CsBiF6, (11-20) film, about 8 Å thick, with Br for the outermost F
functional: GGA-PBEsol
ionization energy: 7.69 eV

InGaAl2N4 in Cm, Ge substituting for Al (site 2 of 4), 1 in 8
functional: LDA
remark: doubtful: it includes the strain energy of another functional's geometry
substitution energy: 3.89 eV

α-Ti
functional: GGA-PBE
volume: 17.3 Å³ per atom
measured: volume 17.64 Å³/atom (diffraction)

AgSO₃F in C2/m, two-dimensional (2D) nanosheet, thickness of 2 layers
functional: HSE06@PBE
computed smallest direct gap: 3.943 eV

Ba₂NbZrO₆ in P4/mmm, Ag_Ba center, 1/8 substitution
functional: MACE-MPA-0 (machine-learned potential)
substitution energy: 4.35 eV

Mo₃ReS₈ in Cm
functional: LDA
remark: doubtful
density of states within about 0.4 eV of the Fermi level: 0.339 states/eV per atom

ZnAs in Pbca, (010)-oriented surface, 7.3 Å thick layer
functional: vdW-DF2
ionization energy: 5.09 eV

TiNbO₄, (010) thin film, ~10 Å slab cut parallel to {110} of the tetragonal parent structure, with S occupying the outermost O sites
functional: PW91
work function: 4.96 eV

ordered PbZr₀.₅Ti₀.₅O₃ in Pmm2, neutral Va_O center (next to 1 Ti and 1 Zr), supercell of 30 atoms
functional: AM05
computed widest gap near the Fermi level: 1.201 eV
computed gap between filled and empty levels: 0.734 eV

MnCoAl2 in P4/mmm, (110) surface, 4.0 Å film
functional: GGA-PBEsol
density of states within about 0.2 eV of the Fermi level: 0.932 states/eV per atom
spin polarisation near the Fermi level: -15.11 %
largest spin moment on one atom: 2.796 μB

MgTe, (10-10) thin film, thickness ≈ 12 Å
functional: PBE+D3(BJ)
electron affinity: 3.38 eV

HgTe in P3₂21, (10-10)-oriented surface, 15.1 Å thick layer
functional: PBE+rVV10L
ionization energy: 5.16 eV
measured: HgTe (F-43m): ionisation energy 5.5 eV (photoelectric threshold)

AlB₅N₆ in Cm, Se_N center (site 2 of 6), 1/18 substitution
functional: LDA
net spin moment of the cell: 1 μB
largest spin moment on one atom: 0.465 μB

Pd2Se3S in P21, I substituting for S, 1 in 4
functional: rev-vdW-DF2
lattice constant a: 5.948 Å
lattice constant b: 5.865 Å
lattice constant c: 7.195 Å
mean distance from the doped site to its 3 nearest neighbours: 2.732 Å
change in volume per atom: 2.080 %

ordered Zr₀.₅Ti₀.₅Si in Pmc2₁
functional: SevenNet-l3i5 (machine-learned potential)
volume: 16.6 Å³ per atom

InGaCuO₄ in R3m
functional: GGA-PBE
lattice constant a: 3.429 Å
lattice constant c: 24.88 Å
density: 6.136 g/cm³
mean distance to the nearest neighbour: 1.998 Å
mean distance from In to its 6 nearest neighbours: 2.240 Å